Calculated properties

crystal & symmetry & case & experiment & method & remark & result \\
\hline
GaPSe4 & P-42c & - & - & r2SCAN+D3(BJ) & - & lowest Γ-point phonon frequency excluding acoustic modes (imaginary reported as negative) 46.02 cm⁻¹ \\
Co2 Ru1 Si2 & #139 & +2% (001) biaxial strain, out-of-plane dimension fixed & - & optB88-vdW & - & calculated Eg 0.00 eV \\
ordered YP0.75Sb0.25 & #65 & - & - & HSE & - & E_f -1.70 eV atom⁻¹ \\
Ir1 Sb3 & #204 & - & volume = 24.73 Å³/atom (diffraction) & PET-MAD-S 1.6 (machine-learned potential) & - & cell volume per atom 25.3 Å^3/atom \\
Cd1 Pd3 & #221 & - & - & revTPSS & doubtful & ⟨vF⟩ 3.403 10⁵ m/s \\
Rh & I4/mmm & - & - & r²SCAN & - & D(E) averaged from about 0.2 eV below to about 0.2 eV above EF 1.391 states/eV per atom; ⟨vF⟩ 5.656 10⁵ m/s \\
Ti2SbS & R3m & - & - & GGA-PBEsol & - & cell volume per atom 17.2 Å^3/atom \\
Al1 Au5 & #123 & with the lattice vectors of Pt5Al & - & r²SCAN & - & D(E) averaged from about 0.2 eV below to about 0.2 eV above EF 0.245 states/eV per atom; unscreened plasma energy averaged over polarisation directions 7.616 eV; Drude plasma frequency for light polarized in the basal plane 7.746 eV; ⟨ρλ⟩ (orientational average) 9.892 10⁻¹⁶ Ω m²; ρ0λ within the basal plane 9.260 10⁻¹⁶ Ω m²; ρλ along the c-axis 11.46 10⁻¹⁶ Ω m² \\
Cu1 F1 Se1 Sr1 & #129 & uniaxial strain ε = -1% along [110] & Cu1 F1 Se1 Sr1 (P4/nmm): optical gap = 2.8 eV (at an unstated temperature, by optical transmission, on a film) & HSE & - & calculated direct band gap 2.426 eV; strain energy per atom 0.377 meV/atom; σ_uniaxial (tensile > 0) -0.659 GPa \\
In3Al4P4As3 & R3m & at 2 GPa & - & r2SCAN+D4 & - & cell volume per atom 22.9 Å^3/atom \\
ZnTe & F-43m & +1.5% shear strain between [110] and [001] & - & GGA-PBEsol & - & strain energy per atom 0.626 meV/atom; τ 0.486 GPa \\
Sr2IrRhN2 & Pmmm & - & - & PET-OMat-S (machine-learned potential) & - & cell volume per atom 18.8 Å^3/atom \\
Mn1 Sb2 & #140 & - & - & GGA-PBEsol & - & D(E) averaged from about 0.2 eV below to about 0.2 eV above EF 0.685 states/eV per atom; VRH shear modulus G 31.40 GPa; Young's modulus E in the Hill approximation 82.02 GPa; stiffness matrix element C11 134.2 GPa; stiffness matrix element C12 25.87 GPa; stiffness matrix element C13 43.76 GPa \\
Mg1 N1 Zr3 & #47 & at 12 GPa & - & OFR2 & - & cell volume per atom 17.0 Å^3/atom \\
Cu2 S3 Si1 & #36 & - & - & r²SCAN & - & static dielectric constant ε0 9.6 \\
Ca1 Pd1 Te1 & #187 & with the lattice vectors of SrPdTe & - & GGA-PBEsol & - & average nearest-neighbour interatomic distance 2.894 Å; average of the 12 shortest interatomic distances from the Ca site 3.400 Å \\
Pt5Cd & C2/m & - & - & MACE-MPA-0 (machine-learned potential) & - & VRH shear modulus G 56.68 GPa; Young's modulus E in the Hill approximation 155.9 GPa; polycrystalline Poisson's ratio ν (Hill average) 0.376; aggregate compressional wave velocity VP 3.905 km s⁻¹; aggregate shear-wave velocity VS 1.744 km s⁻¹; Debye temperature derived from elastic moduli 231.7 K \\
Cu1 Ga1 Sn1 Te4 & #82 & - & - & GGA-PBEsol & - & lowest Γ-point phonon frequency excluding acoustic modes (imaginary reported as negative) 50.48 cm⁻¹ \\
CaC2-type SrC2 & - & +2.4% biaxial strain parallel to (110) & unstrained SrC2 (I4/mmm): volume = 19.09 Å³/atom (diffraction) & HSE & - & cell volume per atom 19.9 Å^3/atom \\
Bi1 Ga1 Ge2 Te5 & #8 & with the lattice vectors of Ge2BiSbTe5 & - & HSE & - & calculated Eg 0.68 eV \\
Bi2 S3 & #167 & +1.6% [0001] uniaxial strain, lateral dimensions fixed & - & r²SCAN & - & lowest Γ-point phonon frequency excluding acoustic modes (imaginary reported as negative) 33.51 cm⁻¹ \\
La2 Mn2 O3 Te2 & #139 & - & - & HSE & - & net magnetization 0.00 μB/atom \\
Cs2 F4 Sr1 & #139 & +0.5% biaxial strain parallel to (001) & - & PET-OMAD-S+D3(BJ) (machine-learned potential) & without LO-TO splitting & top zone-centre optical mode 376 cm⁻¹ \\
Cs1 F6 Fr1 Pb2 & #225 & -0.8% biaxial strain parallel to (111) & - & GGA-PBEsol & - & lowest Γ-point phonon frequency excluding acoustic modes (imaginary reported as negative) -63.47 cm⁻¹ \\